Calculated properties

## rhombohedral Zn2BeMgTe4 (space group R3m)
DFT-PBEsol results
softest optical mode frequency at q = 0 (negative if unstable): 31.59 cm-1

## CsRbK2Au2Sb2 (space group Pm), -1% biaxial strain in the (001) plane
DFT-PBEsol results
remark: doubtful
total (electronic + ionic) dielectric constant: 13.6

## hexagonal CuPd3 (space group P63/mmc)
SOGGA results
second-order elastic constant C33: 318.6 GPa
second-order elastic constant C44: 40.27 GPa
Hill-averaged Poisson ratio: 0.373
polycrystalline longitudinal sound velocity: 4.887 km/s
polycrystalline transverse sound velocity: 2.201 km/s
θD from elastic constants: 309.1 K

## rhombohedral Al2Bi2BaO7 (space group R32), +0.75% equibiaxial strain in (0001)
DFT-PBEsol results
energy relative to the unstrained structure: 0.826 meV/atom
average in-plane stress (tensile positive): 0.999 GPa

## monoclinic TiSrF5 (space group C2/c)
DFT-r2SCAN results
net magnetic moment μ: 0.14 μB/atom

## tetragonal ordered BeSn0.5Si0.5P2 (space group I-4), +1% equibiaxial strain in (001)
MACE-MPA-0 (machine-learned potential) results
V/N: 18.5 A^3/atom

## orthorhombic PtCo (space group Pmma)
HSEsol results
net magnetic moment μ: 1.29 μB/atom
lab value: PtCo (P4/mmm): net moment 1.2 μB/atom

## rhombohedral ordered InSe0.75S0.25 (space group R3m), -1% equibiaxial strain in (0001)
HSE06+D3(BJ) results
computed band gap: 1.44 eV

## rhombohedral Ta2Sr3O8 (space group R-3m)
DFT-r2SCAN results
softest optical mode frequency at q = 0 (negative if unstable): -101.9 cm-1
average ε∞: 3.334
polarization-averaged long-wavelength refractive index: 1.826
signed birefringence (nε − nω): 0.033

## trigonal CoFe2 (space group P-3m1)
DFT-r2SCAN results
V/N: 11.4 A^3/atom

## tetragonal ordered Cs0.5K0.5MgSb0.25As0.75 (space group I4mm)
DFT-HSE06 results
computed band gap: 1.59 eV

## rhombohedral AgCN (space group R3m)
HSE06+D3 results
remark: without LO-TO splitting
maximum zone-center phonon frequency (no LO-TO splitting): 2310 cm-1
lab value: highest zone-centre phonon 2164 cm⁻¹ (powder, infrared spectroscopy)

## monoclinic As4S5 (space group P21)
TASK results
computed band gap: 2.45 eV

## orthorhombic TiLa2O5 (space group Cmcm)
DFT-HSE06 results
computed band gap: 4.67 eV

## cubic InIrZrMg (space group F-43m)
PET-OMAD-S (machine-learned potential) results
polycrystalline longitudinal sound velocity: 4.388 km/s
polycrystalline transverse sound velocity: 2.048 km/s
θD from elastic constants: 263.4 K

## monoclinic ZnLi2Br3Cl (space group Cm)
SG4 results
remark: doubtful
harmonic average of the effective mass of holes over crystal directions: 1.778 m₀

## Pd6Au2Mg3Cd (space group I4mm)
DFT-PBEsol results
V/N: 15.8 A^3/atom

## monoclinic InWO4 (space group P21/c)
DFT-HSE06 results
remark: without LO-TO splitting
maximum zone-center phonon frequency (no LO-TO splitting): 738 cm-1

## trigonal Fe2CaBa3O9 (space group P-3m1)
DFT-HSE06 results
E_f: -2.06 eV per atom

## monoclinic ordered Cd0.2Zn0.8O (space group C2/m)
DFT-PBEsol results
softest optical mode frequency at q = 0 (negative if unstable): 87.36 cm-1

## tetragonal La2CaGeO (space group P4/mmm), same cell size and shape as CaLa2SnO
HSEsol+SOC results
density of states within about 0.2 eV of the Fermi energy: 0.706 states/eV per atom

## monoclinic GaAl2InBAs5 (space group Cm)
MACE-MPA-0 (machine-learned potential) results
remark: without LO-TO splitting
maximum zone-center phonon frequency (no LO-TO splitting): 437 cm-1

## m-ZrO2
DFT-r2SCAN results
calculated density: 5.778 g/cc
average distance from each atom to its closest neighbor: 2.087 Å
cell length a: 5.154 Å
b: 5.226 Å
cell length c: 5.331 Å
conventional-cell β: 99.41 deg
lab value: density 5.69 g/cm³ (baddeleyite, specific gravity of pigment), a = 5.147, b = 5.205, c = 5.319 Å (powder XRD, on the paper's own axes)

## hexagonal SrRbCO3F (space group P-6m2), same cell size and shape as KSrCO3F
DFT-PBEsol results
me*: 0.56 m₀

## orthorhombic ordered HfSi0.5Ge0.5 (space group Pmn21)
DFT-PBEsol results
incompressibility: 150 GPa

## ε-InSe (space group P-6m2), +2.4% biaxial strain in the (0001) plane
r2SCAN+D3(BJ) results
remark: without LO-TO splitting
maximum zone-center phonon frequency (no LO-TO splitting): 220 cm-1
lab value: unstrained InSe (P-6m2): highest zone-centre phonon 226 cm⁻¹ (Raman scattering)

## trigonal VSnAsO6 (space group P312)
DFT-HSE06 results
remark: not the ground state
second-order elastic constant C44: 129.7 GPa
maximum site-projected spin moment: 1.612 Bohr magnetons
Hill-averaged Poisson ratio: 0.284
polycrystalline longitudinal sound velocity: 7.844 km/s
polycrystalline transverse sound velocity: 4.308 km/s
θD from elastic constants: 657.4 K

## cubic AlCoCuTi (space group F-43m)
DFT-r2SCAN results
remark: doubtful: a missing or small moment may come from starting with too little spin, or none
calculated density: 6.451 g/cc
average distance from each atom to its closest neighbor: 2.546 Å
cell length a: 5.879 Å

## tetragonal Ti2ScSi2 (space group P4/mbm)
PET-MAD-S 1.6 (machine-learned potential) results
incompressibility: 115 GPa

## trigonal ordered In0.25Ga0.75P0.25As0.75 (space group P3m1)
DFT (LDA) results
remark: doubtful: it includes the strain energy of another functional's geometry
E_f: -0.26 eV per atom

## tetragonal Mg3BN3 (space group P4/mmm), -0.8% equibiaxial strain in (001)
MACE-MPA-0 (machine-learned potential) results
energy relative to the unstrained structure: 0.872 meV/atom
average in-plane stress (tensile positive): -1.621 GPa

## monoclinic Rb2H2SSe (space group Pm)
DFT-PBEsol results
E_f: -0.74 eV per atom